crystal; symmetry; case; method; remark; result; observed
Ta13Nb3; Amm2; -; r²SCAN; -; volume per atom 18.0 Å3/atom; -
tetragonal Ni9IrZn2; P4/mmm; -; r²SCAN; -; "absorptive part of the interband relative permittivity at 0.5 eV 71; absorptive part of the interband relative permittivity at 0.75 eV 74; absorptive part of the interband relative permittivity at 1 eV 71; absorptive part of the interband relative permittivity at 1.25 eV 48; absorptive part of the interband relative permittivity at 1.5 eV 35; absorptive part of the interband relative permittivity at 2 eV 24"; -
Cs2Ag2UTe4; C2/m; -; r²SCAN+rVV10 shifted to the HSE06 gap; -; "refractive index at 589 nm nearly normal to the ab plane 2.75; 589 nm refractive index along an indicatrix axis inclined at 3° to a 3.21; refractive index for 589 nm light polarised parallel to the b-axis 3.45"; -
orthorhombic Na2InPuF8; Pmmm; -; r²SCAN; -; "convex hull distance ΔE_hull 35 meV per atom; cohesive energy of the solid 4.55 eV atom⁻¹; crystallographic density Dx 5.84 g/cc; formation energy E_f calculated with spin–orbit coupling (SOC) -3.304 eV atom⁻¹"; -
monoclinic Cs(H3PO4)(H2PO4); P21/c; -; r²SCAN; -; "occupation n_2p per O atom 5.0; mean energy of the filled oxygen 2p states measured from the valence band edge -2.77 eV"; -
Co2CrIn; Fm-3m; -; r²SCAN; -; "first-neighbor distance r(Co–Cr) 2.61 Å; first-neighbor distance r(Co–In) 2.61 Å"; -
hexagonal Mg6RhSn2; P-62m; -; r²SCAN; -; N(EF) including spin-orbit coupling 0.37 per eV per atom; -
rhombohedral Ca2Au15In2; R-3m; -; r²SCAN; -; N(EF) including spin-orbit coupling 0.37 per eV per atom; -
Y5TiAs6; C2/m; -; r²SCAN; -; occupied As 4p band centre relative to EF -2.85 eV; -
tetragonal Sc5GaSi2; I4/mcm; -; r²SCAN; -; "occupation n_3d per Sc atom 1.8; occupied Sc 3d band centre relative to EF -1.62 eV; occupation n_4s per Ga atom 1.3; occupied Ga 4s band centre relative to EF -6.43 eV; occupation n_4p per Ga atom 3.0; occupied Ga 4p band centre relative to EF -1.74 eV"; -
orthorhombic In2CrWO8; Cmmm; -; r²SCAN+U; -; "modulus of the chromium nuclear quadrupole coupling e²Qq/h 38.6 MHz; highest NQR transition frequency for Cr 19.7 MHz; zz component of the W electric-field-gradient tensor in its principal axis system 30.2 ×10²¹ V/m²; W-site field-gradient asymmetry parameter 0.14"; -
TiPd8; I4/mmm; -; r²SCAN; -; "average Bader volume per Ti atom 9.3 Å^3; average Bader volume per Pd atom 15.5 Å^3"; -
orthorhombic La2PtO4; Cmce; -; r²SCAN; -; "elastic shear modulus 30.5 GPa; elastic modulus 85.3 GPa; Poisson ratio (ν) 0.40; crystallographic density Dx 8.35 g/cc; bulk modulus −V(∂P/∂V) 137 GPa; universal elastic anisotropy index 14"; -
rhombohedral K2MgU3O11; R-3c; -; r²SCAN; -; "average Bader volume per K atom 18.9 Å^3; average Bader volume per Mg atom 5.0 Å^3; average Bader volume per U atom 13.9 Å^3; average Bader volume per O atom 14.5 Å^3"; -
monoclinic Na2Cu2NpSe4; C2/m; -; r²SCAN; -; "first-neighbor distance r(Cu–Se) 2.44 Å; first-neighbor distance r(Np–Se) 2.83 Å; first-neighbor distance r(Na–Se) 3.01 Å"; -
SmZnSn; P63/mmc; -; r²SCAN; -; "optical dielectric constant (real part, 633 nm) 1.1; imaginary dielectric function ε2(633 nm) 24"; -
Ti2MnFe; P4/mmm; -; r²SCAN; -; "magnetization 0.33 T; spin polarization P at the Fermi energy -38 %"; -
orthorhombic EuCrH5; Pnma; 151Eu Mössbauer spectroscopy; r²SCAN; -; "Eu isomer shift δ (vs. EuF3) -10.3 mm/s; eQV_zz(Eu) 5.41 mm/s; zz component of the Eu electric-field-gradient tensor in its principal axis system 4.31 ×10²¹ V/m²; Eu-site field-gradient asymmetry parameter 0.18"; -
Heusler Cu2HfAl; Fm-3m; -; r²SCAN; -; "C_abs/V of a small sphere in water (400–700 nm) 17 μm²/μm³; C_abs/V of a small sphere in water (700–1350 nm) 7.4 μm²/μm³"; -
orthorhombic Mo2C; Pnnm; -; r²SCAN; -; "absorptive part of the interband relative permittivity at 0.5 eV 67; absorptive part of the interband relative permittivity at 0.75 eV 40; absorptive part of the interband relative permittivity at 1 eV 36; absorptive part of the interband relative permittivity at 1.25 eV 41; absorptive part of the interband relative permittivity at 1.5 eV 29; absorptive part of the interband relative permittivity at 2 eV 22"; -
FeB4; Pnnm; -; r²SCAN; -; "elastic shear modulus 206 GPa; elastic modulus 497 GPa; Poisson ratio (ν) 0.21; crystallographic density Dx 4.63 g/cc; bulk modulus −V(∂P/∂V) 274 GPa; universal elastic anisotropy index 0.44"; bulk modulus = 252 GPa (orthorhombic Pnnm, 300 K, single crystal X-ray diffraction in diamond anvil cell)
monoclinic Pd2Pt2Au3; C2/m; -; r²SCAN; -; "optical dielectric constant (real part, 633 nm) -14; imaginary dielectric function ε2(633 nm) 18"; -
delta-TaON; -; -; r²SCAN; -; volume per atom 13.1 Å3/atom; TaON (P21/c): volume = 10.76 Å³/atom (diffraction)
Cs2Rb3KH6; C2/m; -; r²SCAN+rVV10; -; "mean net atomic charge of Cs from Bader analysis 0.75 e; mean net atomic charge of Rb from Bader analysis 0.77 e; mean net atomic charge of K from Bader analysis 0.80 e; mean net atomic charge of H from Bader analysis -0.77 e"; -
tetragonal Hf4TaZn3; P4/mmm; -; r²SCAN; metallic, and in good metals electrons carry most of the heat; "B/G 2.90; longitudinal speed of sound 3.91 km s⁻¹; shear wave velocity 1.90 km s⁻¹; average elastic wave velocity vm 2.13 km s⁻¹; Debye temp. 241 K; minimal lattice thermal conductivity (k_min) 0.62 W/m-K"; -
orthorhombic PdCu2Ga3; Pmc21; -; r²SCAN; -; "elastic tensor component C11 207 GPa; elastic tensor component C12 117 GPa; elastic tensor component C13 107 GPa; elastic tensor component C22 133 GPa; elastic tensor component C23 74.1 GPa; elastic tensor component C33 154 GPa"; -
Zr6NiSn2; P-62m; -; r²SCAN; -; "absorptive part of the interband relative permittivity at 3 eV 13; absorptive part of the interband relative permittivity at 5 eV 9.7"; -
C14H14O4; P21; -; HSE06; -; computed bandgap energy 4.98 eV; -
cubic Pr3Au3Bi4; I-43d; -; r²SCAN+rVV10; -; electron band mass 0.20 m_0; -
orthorhombic Ni14RuGa; Amm2; -; r²SCAN; -; "first-neighbor distance r(Ni–Ni) 2.46 Å; first-neighbor distance r(Ni–Ga) 2.49 Å; first-neighbor distance r(Ni–Ru) 2.49 Å"; -
MgMn2B6; Immm; -; r²SCAN; -; "zz component of the Mg electric-field-gradient tensor in its principal axis system 0.66 ×10²¹ V/m²; Mg-site field-gradient asymmetry parameter 0.38; modulus of the magnesium nuclear quadrupole coupling e²Qq/h 3.19 MHz; highest NQR transition frequency for Mg 0.932 MHz; zz component of the Mn electric-field-gradient tensor in its principal axis system 2.30 ×10²¹ V/m²; Mn-site field-gradient asymmetry parameter 0.59"; -
monoclinic K2UPuS6; P21/c; -; r²SCAN+rVV10; -; "abs(m_spin) on Pu (SOC) 3.73 μB; net spin magnetisation including spin-orbit coupling 3.82 μB per formula unit"; -